Calculated properties

α-V2O5 (space group Pmmn), -0.5% biaxial strain in the (100) plane by PET-OMat-S (machine-learned potential) (remark: doubtful: it relaxed to a cell whose proportions differ from the given one's by over 8%) => atomic volume 14.0 Å³ per atom; vs experiment: unstrained V2O5 (Pmmn): volume = 12.91 Å³/atom (diffraction)
Ni₃Pt (space group C2/m), nonmagnetic calculation by AM05 (remark: doubtful) => D(E) averaged from about 0.4 eV below to about 0.4 eV above EF 1.953 states/eV per atom
ordered In₀.₅Al₀.₁₂₅Ga₀.₃₇₅P₀.₇₅As₀.₂₅ (space group Pm), (001) in-plane biaxial strain of -2.4% by DFT (PBEsol) => calculated smallest direct gap 0.196 eV
NiTeSe (space group P3m1) by PW91 => atomic volume 20.6 Å³ per atom
AgKH₂O₂ (space group Pma2) by DFT (PBEsol) => conduction-band effective mass 0.54 mₑ
MgS (space group P63mc), +2% biaxial strain in the (0001) plane, other dimensions held by DFT (PBEsol) => average nearest-neighbour interatomic distance 2.473 Å, minimum first-shell distance around Mg 2.465 Å, largest Mg–ligand distance in the first coordination shell 2.484 Å
WGaAl₅O₁₂ (space group P1) by DFT (PBE) (remark: doubtful) => conduction-band effective mass 3.21 mₑ
AlB₇As₈ (space group Pmm2) by PBE+D3(BJ) => formation energy per atom 0.49 eV/atom
Hf₃S₃Te₂Se (space group P31m), uniaxially strained by -1% along [112̄0] by PBE+D3(BJ) (remark: doubtful) => D(E) averaged from about 0.2 eV below to about 0.2 eV above EF 0.118 states/eV per atom
Ge₂SbGaTe₅ (space group P3m1), (0001) in-plane biaxial strain of -1.5% by rev-vdW-DF2 => a-axis lattice constant 4.132 Å, c lattice constant 16.99 Å, volumetric mass density 6.443 g/cm³, average nearest-neighbour interatomic distance 2.910 Å, minimum first-shell distance around Ge 2.909 Å, largest Ge–ligand distance in the first coordination shell 2.995 Å
AlB3N2P2 (space group P3m1) by r2SCAN+D3(BJ) => D(E) averaged from about 0.2 eV below to about 0.2 eV above EF 0.155 states/eV per atom
BaFe7O9 (space group Pmm2) by PBE+U => magnetic moment 0.23 Bohr magnetons per atom